Computed values

| formula | symmetry | functional | remark | result | measured |
|---|---|---|---|---|---|
| MnAs₂O₆ | P3̄1m, no. 162 | r2SCAN+U | - | theoretical direct band gap 2.77 eV | - |
| brookite TiO2 | Pbca | DFT-HSE06 | - | theoretical direct band gap 3.91 eV; ρ_calc 4.16 g/cm³; decomposition energy ΔEd (compound minus competing phases) 17 meV/atom | band gap 3.0 eV (brookite), density 4.12 g/cm³ (brookite, X-ray) |
| Ba₂CrO₄ | P2₁/c, no. 14 | DFT-HSE06 | - | theoretical direct band gap 3.36 eV; ρ_calc 5.41 g/cm³; decomposition energy ΔEd (compound minus competing phases) -37 meV/atom | - |
| La₃Au₃Bi₄ | I4̄3d, no. 220 | HSEsol | - | theoretical direct band gap 0.84 eV; ρ_calc 11.37 g/cm³; decomposition energy ΔEd (compound minus competing phases) -80 meV/atom | - |
| rhombohedral La2NiMnO6 | R-3 | DFT-HSE06 | - | theoretical direct band gap 3.58 eV; ρ_calc 7.02 g/cm³; decomposition energy ΔEd (compound minus competing phases) -52 meV/atom | - |
| antifluorite Rb₂Se | Fm3̄m, no. 225 | r2SCAN+rVV10 | - | theoretical direct band gap 2.46 eV | - |
| CsLa₃O₅ | Pnma, no. 62 | DFT-HSE06 | - | theoretical direct band gap 4.96 eV; bandgap calculated with spin–orbit coupling (SOC) 4.85 eV; ρ_calc 5.44 g/cm³; decomposition energy ΔEd (compound minus competing phases) 46 meV/atom | - |
| Cs₂AgSbCl₆ double perovskite | Fm3̄m, no. 225 | DFT-HSE06 | - | theoretical direct band gap 3.26 eV; bandgap calculated with spin–orbit coupling (SOC) 2.10 eV | - |
| antifluorite Mg2Ge | Fm-3m | DFT-HSE06 | - | theoretical direct band gap 1.72 eV; bandgap calculated with spin–orbit coupling (SOC) 0.45 eV; ρ_calc 3.10 g/cm³; decomposition energy ΔEd (compound minus competing phases) -74 meV/atom | smallest direct gap 1.64 eV (antifluorite, E0 transition at k = 0, tentative assignment, electroreflectance), band gap 0.57 eV (optical indirect gap), density 3.086 g/cm³ |
| ZnAlSbTe | Pmn2₁, no. 31 | DFT-HSE06 | - | theoretical direct band gap 2.22 eV | - |
| Ge₃As₂Se₆ | R3̄m, no. 166 | DFT-HSE06 | - | theoretical direct band gap 0.59 eV; bandgap calculated with spin–orbit coupling (SOC) 0.52 eV | - |
| HoInTe₂ | R3̄m, no. 166 | DFT-HSE06 | 4f levels left out | theoretical direct band gap 1.33 eV | - |
| ordered NaBr₀.₅Cl₀.₅ | R3̄m, no. 166 | DFT-HSE06 | - | theoretical direct band gap 5.60 eV | - |
| Cu2ZnSiSe4 | Pmn21 | DFT-HSE06 | - | theoretical direct band gap 1.68 eV; bandgap calculated with spin–orbit coupling (SOC) 1.64 eV | smallest direct gap 2.35 eV (wurtz-stannite, 300 K), band gap 2.2 eV (wurtz-stannite, 300 K, indirect) |
| Cs₃InO₃ | P2₁/c, no. 14 | DFT-r2SCAN | - | theoretical direct band gap 2.78 eV | - |
| Ba₂WO₅ | Pnma, no. 62 | DFT-HSE06 | - | theoretical direct band gap 4.32 eV; bandgap calculated with spin–orbit coupling (SOC) 4.25 eV | band gap 3.9 eV (powder, UV-vis diffuse reflectance) |
| MgB₂O₄ | Pbcn, no. 60 | DFT-HSE06 | - | theoretical direct band gap 7.34 eV; ρ_calc 2.63 g/cm³; decomposition energy ΔEd (compound minus competing phases) 77 meV/atom | - |
| PbSnTeSe | R3m | DFT-HSE06 | - | theoretical direct band gap 0.43 eV; bandgap calculated with spin–orbit coupling (SOC) 0.00 eV | - |
| AgAl₃As₂Te₂ | P4̄m2, no. 115 | DFT-HSE06 | - | theoretical direct band gap 1.67 eV; ρ_calc 4.63 g/cm³; decomposition energy ΔEd (compound minus competing phases) 33 meV/atom | - |
| chalcopyrite MgGeAs₂ | - | DFT-HSE06 | - | theoretical direct band gap 1.57 eV | - |
| Rb3I2Br | Immm | DFT-HSE06 | - | theoretical direct band gap 4.92 eV | - |
| Ge₂ON₂ | Cmc2₁, no. 36 | DFT-HSE06 | - | theoretical direct band gap 4.56 eV; bandgap calculated with spin–orbit coupling (SOC) 4.43 eV | - |
| ordered Hg₀.₅Cd₀.₂₅Zn₀.₂₅S | I4̄2m, no. 121 | HSEsol | - | theoretical direct band gap 1.32 eV; bandgap calculated with spin–orbit coupling (SOC) 1.31 eV; ρ_calc 6.29 g/cm³; decomposition energy ΔEd (compound minus competing phases) 7 meV/atom | - |
| Ca₂Mg(PO₄)₂·2H₂O | P1̄, no. 2 | DFT-HSE06 | - | theoretical direct band gap 7.61 eV | - |